Computed values

Be3WN4 (P-43m)
functional: DFT-r2SCAN
net moment: 0.00 μB per atom

Ac₄Bi₃Po (Pm-3m)
functional: r²SCAN with the coupling to phonons
Sommerfeld coefficient γ in r2SCAN: 6.34 mJ/(mol K²)

SrNb2O6 (Pbcn)
functional: r²SCAN+rVV10
volume: 13.3 Å³ per atom
experimental value: SrNb2O6 (P21/c): volume = 13.18 Å³/atom (diffraction)

BaSr3 (Pm-3m)
functional: DFT-PBEsol
calculated band gap: 0.00 eV

Lu₂AuN₂ (I4/mmm)
functional: DFT-r2SCAN
density: 13.31 g/cm³
energy above competing phases: 222 meV/atom
cohesive energy: 5.76 eV/atom
states at Fermi level: 0.22 per eV per atom

Cs₂Pd₃S₄ (Fmmm)
functional: DFT-HSE06
calculated least direct gap: 2.48 eV

CaAl₂Se₄ (I422)
functional: an independent-particle absorption spectrum (r²SCAN, shifted to G0W0's gap)
birefringence at 230 nm: 0.193
refractive index at 230 nm: 3.49
calculated height of the onset of absorption above the band gap: 0.20 eV

LiPdH (P4/mmm)
functional: anisotropic Eliashberg theory in r²SCAN
superconducting temperature by anisotropic Eliashberg theory in r2SCAN: 12.2 K

BaC₈ (P6/mmm)
functional: DFT-r2SCAN
volume: 12.5 Å³ per atom

CuNbO₃ (R3c)
functional: r²SCAN+rVV10
calculated band gap: 0.70 eV
experimental value: CuNbO3 (C2/m): band gap = 2.0 eV (approximate value)

CaTaN₂ (P6₃/mmc)
functional: r²SCAN, for the best-conducting or the mean polarisation
photon energy at which transitions between bands give an ε2 of 1 for the best-conducting or the mean polarisation: 0.32 eV
energy of the lowest plasmon for the best-conducting or the mean polarisation: 1.92 eV

MgTa₃H₈ (Pm-3m)
functional: DFT-r2SCAN
density: 10.26 g/cm³
energy above competing phases: 107 meV/atom
cohesive energy: 3.77 eV/atom
states at Fermi level: 0.52 per eV per atom

Na3TmTl4 (I-4m2)
functional: DFT-r2SCAN
remark: 4f moments left out
net moment: 0.00 μB per atom

LiCaF₃ (Pm-3m)
functional: DFT-HSE06
calculated least direct gap: 9.15 eV

PtBr₂F (Immm)
functional: r²SCAN+rVV10, for the best-conducting or the mean polarisation
energy of the lowest plasmon for the best-conducting or the mean polarisation: 3.26 eV

Zn3SeS2 (R3m)
functional: DFT-r2SCAN
volume: 20.6 Å³ per atom